DFT results

crystal, symmetry, case, method, volume [Å³/atom], experiment
W2Ni3Si Laves phase, -, uniaxial strain ε = -1% along [0001], PBE, 12.2, -
GaAlN2, "P3m1, #156", -0.8% isotropic strain within the (10-10) plane, PBE, 11.1, -
InGaAlAs3, "P3m1, #156", -, PBEsol, 24.5, -
Ti3Co2Al2, "C2/m, #12", -1.5% isotropic strain within the (001) plane, PBEsol, 13.6, -
La2ScAlO6, R-3, -, PET-OMat-S (machine-learned potential), 12.3, -
PbSnTe2, "P4/mmm, #123", uniaxial strain ε = +1.5% along [100], PET-MAD-S 1.6 (machine-learned potential), 34.0, -
BiSbTe3, "P3m1, #156", uniaxial strain ε = +4.5% along [11-20], rev-vdW-DF2, 34.1, -
Ba2CaTi3O9, "P-3m1, #164", -, r²SCAN, 12.3, -
Na2SeCl3I3, "R3m, #160", at a pressure of 2 GPa, PET-OMAD-S (machine-learned potential), 29.0, -
CdZnTe2, "P3m1, #156", -, PET-OMAD-S (machine-learned potential), 31.1, -
GeSi9, "I-4, #82", -, SevenNet-0 (machine-learned potential), 20.7, -
LaRhSi3, "I4mm, #107", -, SevenNet-0 (machine-learned potential), 18.2, -
lithium orthothiophosphate (Li3PS4), "I-42m, #121", -, PBE, 20.0, -
sodium carbide (NaC), "I41/acd, #142", -, PET-OMAD-S (machine-learned potential), 17.7, volume = 17.13 Å³/atom (diffraction)
Ta4CN, "P312, #149", +0.8% isotropic strain within the (11-20) plane, PBEsol, 13.5, -
Zn2SSe, "P3m1, #156", "P3m1 configuration, 38% heteroatomic pairs", Stillinger-Weber (force field), 21.4, -